First-principles data

When Cu<sub>2</sub>NiSn (space group Pmmn, #59) is calculated with PBE, the ΔE<sub>f</sub> is -0.02 eV/atom. In experiments on Cu2NiSn (alloy, Fm-3m), the formation enthalpy is -56.39 kJ/mol (298 K, tin solution drop calorimetry).
We ran r2SCAN on MoNbO<sub>4</sub> (space group Pmn2<sub>1</sub>, #31) and found that its ΔE<sub>f</sub> is -2.42 eV/atom.
When a nanosheet of SSeW is calculated with MS2, the ΔE<sub>f</sub> is -0.40 eV/atom.
We ran PBE+U on EuInMg<sub>2</sub>Pd<sub>3</sub> (space group Pmmn, #59) and found that its ΔE<sub>f</sub> is -0.56 eV/atom.
When AlCu<sub>2</sub>O<sub>4</sub>Sc (space group P-3m1, #164) is calculated with r2SCAN, the ΔE<sub>f</sub> is -2.37 eV/atom.
We ran PBEsol on MgO<sub>5</sub>Zn<sub>4</sub> (space group P6<sub>3</sub>mc, #186) and found that its ΔE<sub>f</sub> is -1.73 eV/atom.
We ran MACE-MPA-0 (machine-learned potential) on AsINb (space group P-6m2, #187) (remark: doubtful: it includes the strain energy of another functional's geometry) and found that its ΔE<sub>f</sub> is -0.22 eV/atom.
When cadmium titanate (space group Pnma, #62) is calculated with r2SCAN (remark: doubtful: it includes the strain energy of another functional's geometry), the ΔE<sub>f</sub> is -2.55 eV/atom. When CdTiO3 (R-3) is measured, the formation enthalpy is -1231 kJ/mol (298 K, Barin's thermochemical tables).